Simulation summary

With DFT-r2SCAN, we obtain for BaAg2HfS4 (space group I222) a mean atomic volume of 25.3 Å^3/atom.
With LDA+U, we obtain for FeCsF$_{6}$ (space group R$\bar{3}$m) (on the lattice of CsOsF6) a calculated band gap of 2.07 eV.
Calculations on Mo$_{3}$Nb$_{2}$Ti (space group Amm2) with r2SCAN+SOC yield an electronic DOS in a window of about ±0.2 eV centered on the Fermi energy of 0.961 states/eV per atom.
Calculations on La$_{2}$Cu$_{2}$GeSn (space group P$\bar{6}$m2) with DFT-r2SCAN yield a K$_{0}$ of 76 GPa.
With TASK, we obtain for CaPb$_{2}$S$_{3}$ (space group P$\bar{3}$m1) a hole effective mass (harmonic mean over directions) of 0.287 m_0.
Calculations on FeCrV$_{4}$ (space group P4/mmm) with HSEsol (remark: without LO-TO splitting) yield a highest-frequency Γ mode without LO–TO splitting of 381 1/cm.
With DFT-PBEsol, we obtain for In$_{2}$Ag$_{2}$S$_{3}$Se (space group C2) a K$_{0}$ of 60 GPa.
With rev-vdW-DF2, we obtain for boron nitride (space group P$\bar{6}$m2) a calculated band gap of 4.29 eV. Experiment gives it an optical gap of 6.04 eV (deep-UV cryogenic micro-photoluminescence of the exciton).